Computed values

[r²SCANh] Hg₂Ge₂AsP₃ (C2): atomic volume = 23 Å³/atom
[rev-vdW-DF2] Sb₂Se₂S (R3̄m): atomic volume = 26 Å³/atom
[r²SCAN] pyrochlore Sn₂Tb₂O₇: atomic volume = 13 Å³/atom
[r²SCAN] RbNaZn3O4 (Cm): atomic volume = 14 Å³/atom
[r²SCAN+rVV10] MgB₂O₄ (Pbcn): atomic volume = 10 Å³/atom
[HSE06+D3] HfIn₂F₆ (P3̄m1): atomic volume = 21 Å³/atom
[r²SCAN] Al₂Tc₃ (P4/nmm): atomic volume = 14 Å³/atom
[r²SCANh] Cs2SnAs2 (Ibam): atomic volume = 40 Å³/atom; vs measured: volume = 39.40 Å³/atom (diffraction)
[r²SCAN+rVV10] Cd₂Ba₅Sb₄O₂ (C2/m): atomic volume = 29 Å³/atom; vs measured: volume = 29.47 Å³/atom (200 K, diffraction)
[r²SCAN] Bi₂NdO₄Cl (P4/mmm): atomic volume = 18 Å³/atom; vs measured: volume = 17.16 Å³/atom (diffraction)
[r²SCAN+rVV10] As₈S₃ (R3̄m): atomic volume = 22 Å³/atom
[r²SCAN] RhMgP (P2₁3): atomic volume = 17 Å³/atom
[r²SCAN] RuSm₆O₁₂ (R3̄): atomic volume = 14 Å³/atom
[r²SCAN] Tb3GaO6 (Cmc21): atomic volume = 13 Å³/atom; vs measured: volume = 13.64 Å³/atom (diffraction)
[r²SCAN+U] VCa₂O₃ (Immm): atomic volume = 12 Å³/atom
[r²SCAN] Re₃Ta₅ (P4/mmm): atomic volume = 17 Å³/atom